Computed values

- V2RbCsN4 in F-43m, -3.6% equibiaxial strain in (001), other strain components zero: HSE06 calculated bandgap 1.41 eV
- W6MoTa in Cmmm: PBEsol wavenumber of the lowest-lying optical phonon at the Brillouin zone centre (negative if imaginary) 140.9 1/cm
- HgCdSSe in P3m1, (0001) in-plane biaxial strain of -0.8%: Stillinger-Weber (force field) strain energy 1.172 meV per atom, direction-averaged in-plane stress σip (positive for tension) -0.896 GPa
- CsRbNa2SeS in Pmm2: HSEsol (remark: doubtful: it includes the strain energy of another functional's geometry) energy relative to the ordered Imm2 structure 1.641 meV per atom
- In2Zn5Se8 in I-4m2, cell parameters taken from Zn5In2S8: HSE06 mean nearest-neighbour distance 2.390 Å, first-shell ⟨d⟩ at the Se site 2.432 Å
- Zn2AgMgSe4 in Ama2: PBEsol average volume per atom 24.0 Å³ per atom
- TlCr in Fd-3m: r²SCAN DOS within ~0.2 eV of EF 0.464 states/eV per atom, average Fermi velocity 7.720 10⁵ m/s
- Ni3Fe8Co in P2/m: HSEsol calculated bandgap 0.00 eV
- ScNiNSe in P4/mmm: PBEsol formation energy per atom -0.68 eV per atom
- ReO3 in P6/mmm: r2SCAN+SOC average volume per atom 10.3 Å³ per atom; vs measured: ReO3 (Pm-3m): volume 13.02 Å³/atom (diffraction)
- LaFAt2 in R3m: rev-vdW-DF2 (remark: without LO-TO splitting) highest phonon wavenumber at q = 0 (without LO–TO splitting) 248 1/cm
- Ga2In4Se5S in P3m1, 4 GPa: GLLB-SC electron effective mass m* 0.12 mₑ
- PtPdRb2O4 in Amm2, (100) in-plane biaxial strain of +2.4%: r²SCAN maximum first-shell O–neighbour separation r_max 1.972 Å, out-of-plane strain ε⊥ for the (100) orientation -0.537 %
- Ag4Sb in C2/m: optB86b-vdW (remark: doubtful: it includes the strain energy of another functional's geometry) formation energy per atom 0.04 eV per atom
- MnRh5 in P-3m1: PBEsol (remark: without LO-TO splitting) highest phonon wavenumber at q = 0 (without LO–TO splitting) 292 1/cm
- GaIn2S in Cmcm, (010) in-plane biaxial strain of -2%: PBEsol (remark: doubtful) strain energy 5.587 meV per atom